Crystal  Space group  System  Method  Remark  Result  expt.
N2S3O  Cc  -  r²SCAN+D3(BJ)  -  unit cell dimension a 7.586 Å; b-axis lattice constant 9.021 Å; lattice parameter c 7.071 Å; D_calc 2.157 g cm⁻³; mean distance to the closest neighbouring atom 1.545 Å; lattice angle β of the conventional cell 116.9 °  a = 7.617, b = 9.23, c = 7.05 Å (93 K, X-ray diffraction, on the paper's own axes)
Au₃Ni₈Pd  P-6m2  -  EAM (force field)  without LO-TO splitting  top zone-centre optical mode 238 cm⁻¹  -
LiAuBr2  R-3m  -  GW (G₀W₀@r²SCAN)  -  calculated E_gap 5.0 eV  -
Co₂FeNi₉  P4/mmm  under an applied pressure of 4 GPa  PBEsol+DMFT  -  largest screened d-shell local moment in the paramagnetic phase 2.449 μ_B; maximum instantaneous local moment of a d shell 2.696 μ_B  -
La3Li2Sn2  Immm  -  DFT-r2SCAN  -  V/N 30 Å3/atom  -
CdMoZr₂  P4/mmm  -  DFT-r2SCAN  doubtful  mean magnitude of the group velocity on the Fermi surface 3.649 10⁵ m/s  -
Br₃CsHf  P6₃/mmc  lattice parameters set to CsHfI₃ values  TASK  -  electronic density of states near the Fermi level (within about 0.2 eV) 0.561 states/eV per atom  -
ordered Ca₂Sn₀.₅Ge₀.₅S₃  C2/m  -  SCAN+rVV10  -  hole effective mass mh* harmonically averaged over directions 0.357 m_0  -
FePt₄Zn  P4/mmm  (001) biaxial strain, ε = -1.5%  DFT-r2SCAN  -  V/N 14 Å3/atom  -
sodium zinc antimonide (NaZnSb)  P4/nmm  -  DFT (LDA)  -  electronic density of states near the Fermi level (within about 0.2 eV) 0.132 states/eV per atom  -
SeO2  Pmc21  -0.75% biaxial strain in the (100) plane  r²SCAN+D4  -  median photon energy of the optical transitions 7.502 eV  -
Cl₃H₄PPb  R3  -  SCAN+rVV10  -  calculated minimum direct band gap 2.677 eV  -
Ca₂Ge₃Pd₄Sc  P-4m2  -  SCAN+rVV10  -  E_form -0.9 eV atom⁻¹  -
Ge₂Pd₄Si₂W₂Zr  Immm  -  DFT-HSE06  -  electronic density of states near the Fermi level (within about 0.4 eV) 0.419 states/eV per atom  -
Co₂Fe₈PdPt  C2/m  -  DFT-r2SCAN  -  bulk modulus K 182 GPa  -
CoHf₄Zr  P4/mmm  uniaxial strain ∥ [001]: +1.2%  SevenNet-l3i5 (machine-learned potential)  -  V/N 20 Å3/atom  -
WZn₂Zr₅  I4/mmm  -  PET-OMAD-S (machine-learned potential)  -  modulus of rigidity (Hill average) 19.81 GPa; E_VRH 55.95 GPa; elastic tensor component C11 172.0 GPa; elastic tensor component C12 68.53 GPa; elastic tensor component C13 95.33 GPa; elastic tensor component C33 111.5 GPa  -
LuMn₂Sn₂  I4/mmm  (100) biaxial strain, ε = -4.5%  DFT-HSE06  not the ground state  V/N 22 Å3/atom  -
Lu₂NiS₄  Fd-3m  -  DFT-r2SCAN  not the ground state  calculated E_gap 0.0 eV  -
SnPTe3  P-1  -  PET-OMAD-S (machine-learned potential)  -  modulus of rigidity (Hill average) 11.25 GPa; E_VRH 29.48 GPa; maximum zone-centre vibrational frequency of the computational cell 271.5 cm⁻¹; energy per atom referenced to the P21/m atomic arrangement 17.78 meV atom⁻¹; Poisson's ratio from the Hill-averaged bulk and shear moduli 0.311; longitudinal acoustic velocity (polycrystalline average) 2.607 km/s  -
CuGaO₆Si₂  R3  (0001) biaxial strain, ε = +1%  rSCAN  doubtful  hole effective mass mh* harmonically averaged over directions 4.485 m_0  -
CuRh  Pm-3m  -  DFT-HSE06  -  total magnetic moment per atom 0.6 μ_B/atom  -
C₂W  R-3m  -  DFT-PBEsol  -  electronic density of states near the Fermi level (within about 0.2 eV) 0.258 states/eV per atom; mean magnitude of the group velocity on the Fermi surface 9.513 10⁵ m/s; modulus of rigidity (Hill average) 99.58 GPa; E_VRH 276.0 GPa; elastic tensor component C11 754.5 GPa; elastic tensor component C12 155.0 GPa  -
Al₂In₃N₇Sc₂  I4mm  -  r²SCAN-L  doubtful: the gap is so narrow that the bands may be inverted  electron band mass 0.31 m_0  -